Calculated properties

With r2SCAN+rVV10, we obtain for La2Y3Se4 (Immm) a ΔEf of -1.83 eV/atom.
With DFT (r2SCAN), we obtain for Ca₂InRh₃O₈ (R3m) a m*_DOS (electrons) of 1.6 mₑ, an effective density of states for electrons at T = 300 K of 4.9e+19 per cm³, an energy difference between the first and second conduction bands of 0.61 eV, an effective hole mass of 4.4 mₑ, a mh* (DOS) of 7.3 mₑ and a valence-band effective DOS at 300 K of 4.9e+20 per cm³.
Calculations on PdCuGa2 (P4/mmm) with DFT (r2SCAN) yield an absorption cross section per particle volume (C_abs/V) for a small sphere immersed in water, 400 to 700 nm of 18 μm²/μm³ and an absorption cross section per particle volume (C_abs/V) for a small sphere immersed in water, 700 to 1350 nm of 3.3 μm²/μm³.
Calculations on L12 Ag₃Au (Pm-3m) with DFT (r2SCAN) yield a silver electric field gradient (Vzz) of 2.67 ×10²¹ V/m², a (Vxx − Vyy)/Vzz at the Ag site of 0.00 and a gold electric field gradient (Vzz) of 0.00 ×10²¹ V/m².
Calculations on NiPd₂Cu₆ (C2/m) with DFT (r2SCAN) yield a compression modulus of 171 GPa.
Calculations on tetragonal NH₆PO₄ with r2SCAN shifted to the HSE06 gap yield an ordinary index no at 589 nm (E ⊥ c) of 1.55 and a real part of the refractive index for E ∥ c at 589 nm of 1.48. Measurements on it find a refractive index of 1.53 (single crystal, at 500 nm, in the basal plane) and a refractive index of 1.469 (at 1014 nm, along c, 293 K).
Calculations on In₄SnBi (Pmma) with DFT (r2SCAN) yield an imaginary dielectric function ε2 (interband only) at 0.5 eV of 150, an imaginary dielectric function ε2 (interband only) at 0.75 eV of 106, an imaginary dielectric function ε2 (interband only) at 1 eV of 71, an imaginary dielectric function ε2 (interband only) at 1.25 eV of 50, an imaginary dielectric function ε2 (interband only) at 1.5 eV of 37 and an imaginary dielectric function ε2 (interband only) at 2 eV of 26.
With r2SCAN+rVV10, we obtain for Ti₂Te₃ (R-3) a B of 50.4 GPa.